Calculated properties

Ge₃Si₇ (Imm2), -0.8% equibiaxial strain in (001) by GFN1-xTB (tight binding) => atomic volume 22.4 Å³ per atom
KBaI₂Br (P4/mmm) by AM05 => formation energy from the elements -1.73 eV atom⁻¹
Al₄TeSeS₂ (P3m1) by rVV10 (remark: without LO-TO splitting) => top zone-centre optical mode 446 cm⁻¹
Hf₂N (P4₂/mnm), +2.4% equibiaxial strain in (001) by PBEsol => out-of-plane strain ε_⊥ for the (001) orientation -1.140 %
Hf₂SSe₃, sheet, +1.5% in-plane biaxial strain by HSE06@PBE => calculated minimum direct energy gap 1.774 eV
ZrTi₃Si₄ (Pmmm) by PBEsol => N(E) within ~0.2 eV of E_F 0.554 states/eV per atom
SiGeO₄ (P2₁), +1.5% equibiaxial strain in (001) by HSE06 => calculated VBM–CBM gap 6.14 eV
rhombohedral LaGaO₃, input structure in space group R3̄c by HSE06 => calculated minimum direct energy gap 5.219 eV; vs observed: LaGaO3 (orthorhombic perovskite, Pnma): band gap 4.4 eV
GeSn₂N₄ (P2₁/m), pressure: 5 GPa by PBE0@PBE => calculated minimum direct energy gap 2.771 eV
γ-P₃N₅ (Imm2), -3.6% equibiaxial strain in (001) by LDA => ε_s 10.2; vs observed: P3N5 (amorphous): static permittivity 4.4 (film, 298 K, plasma-deposited, independent of frequency)
Sc₂F₃Br₃ (R3) by vdW-DF-cx => m_e* 2.60 mₑ
Sb3InSe2Te4, sheet, +1.5% uniaxial strain in its plane, at right angles to a shortest lattice vector, other dimensions held by PBE (remark: doubtful) => ionisation energy 4.98 eV
Gd₂Fe₁₅Al₂ (R3̄m) by PBE+U => a-axis lattice constant 8.395 Å, unit-cell parameter c 12.57 Å
Ti₃Co₃Ge₂Si (P6̄2m), +1% equibiaxial strain in (0001) by LDA (remark: doubtful: the average over energy may be far from the value at the Fermi level itself, and can even change the other way) => N(E) within ~0.2 eV of E_F 0.928 states/eV per atom
Zr3Al3C5 (P63/mmc), +2% uniaxial strain along [0001] by PBEsol => a-axis lattice constant 3.322 Å, unit-cell parameter c 28.01 Å, calculated density 5.144 g/cm^3, mean NN distance 2.145 Å, minimum distance from Zr to its nearest neighbors 2.298 Å, longest Zr bond length in the first coordination shell 2.478 Å; vs observed: unstrained Zr3Al3C5 (P63/mmc): a = 3.347, c = 27.642 Å (powder, X-ray diffraction), density 5.02 g/cm³ (ceramic)
NbMo (Cmmm), -1.5% equibiaxial strain in (100) by r2SCAN => calculated VBM–CBM gap 0.00 eV